First-principles data

TaMoW2 in Pmmm / WC / E_form -0.11 eV atom⁻¹
Pt2Mo-type VNi2 in Immm, +2% uniaxial strain along [100], other dimensions held / WC / calculated band gap 0.00 eV
SrAl2ZrO6 in I-42m, tetragonal / rSCAN / volume per atom 10.1 Å^3/atom
CaFe2HfO6 in R32 / PET-OMat-S (machine-learned potential) / volume per atom 11.4 Å^3/atom
ZrTiSi2 in Pmm2 / MACE-MPA-0 (machine-learned potential) / lowest optical phonon frequency at Γ (imaginary shown as negative) 138.8 cm^-1
IrIn in Pm-3m, cubic / GGA-PBE (remark: without LO-TO splitting) / highest optical phonon frequency at Γ 152 cm^-1
K3NaCr2O8 in P-3m1, trigonal, +3% strain along the [0001] axis, no transverse cell relaxation / DFT-LDA (remark: doubtful) / hole eff. mass (directional harmonic avg.) 3.916 m0
ordered AlP0.25As0.75 in Amm2, orthorhombic / GW (G0W0 from PBE) / calculated E_g^dir 2.014 eV
LaSO in Cmce, orthorhombic, -0.75% (001) biaxial strain / r²SCAN / volume per atom 19.3 Å^3/atom; vs lab value: unstrained LaSO (Cmce): volume 19.43 Å³/atom (diffraction)
akimotoite (MgSiO3) / HSE / calculated E_g^dir 8.538 eV; vs lab value: MgSiO3 (enstatite, Pbca): band gap 8.8 eV (300 K, normal-incidence specular reflectance)
beta-GaS in P63/mmc, hexagonal, +3% (0001) biaxial strain / PBE+D3(BJ) / lowest optical phonon frequency at Γ (imaginary shown as negative) 23.11 cm^-1
Al8P2As3Sb3 in P3m1, trigonal / MACE-MPA-0 (machine-learned potential) / volume per atom 24.9 Å^3/atom